rhombohedral RuCu₄Al₁₀ [R3̄m, No. 166], +2.4% biaxial strain in the (0001) plane, other dimensions held by PBEsol -> mean nearest-neighbour distance 2.513 Å, shortest Cu nearest-neighbour distance 2.500 Å, longest Cu–neighbour distance in the first coordination sphere 2.586 Å
tetragonal Sc₂BiO₄Cl [P4/mmm, No. 123] by PBEsol -> volume per atom 17.4 Å³/atom
rhodochrosite (MnCO3) [R-3c] by PBE (remark: not the ground state) -> volume per atom 10.6 Å³/atom; vs measured: volume 10.32 Å³/atom (diffraction)
orthorhombic AgAuS [Cmcm, No. 63] by LAK -> theoretical minimum direct band gap 0.763 eV
rhombohedral Zr₅Al₂C₃ [R3̄m, No. 166], -1.6% uniaxial strain along [0001] by PBEsol -> cell parameter a 3.313 Å, c-axis length 50.61 Å, density 5.653 g/cm³, mean nearest-neighbour distance 2.417 Å, shortest C nearest-neighbour distance 2.240 Å, longest C–neighbour distance in the first coordination sphere 2.364 Å
monoclinic Cr₃Fe₃GaBi [Pm, No. 6], -3% uniaxial strain along [100] by PET-OMat-S (machine-learned potential) -> volume per atom 14.0 Å³/atom
orthorhombic GeTi₃O₈ [Cmmm, No. 65] by PW91 (remark: doubtful: it includes the strain energy of another functional's geometry) -> enthalpy of formation -2.68 eV per atom
hexagonal zirconium diselenide [P6₃/mmc, No. 194] by rVV10 -> density 5.272 g/cm³, mean nearest-neighbour distance 2.749 Å, cell parameter a 3.742 Å, c-axis length 12.94 Å, average Zr-site bond length (6 nearest neighbors) 2.749 Å; vs measured: ZrSe2 (P-3m1): density 5.47 g/cm³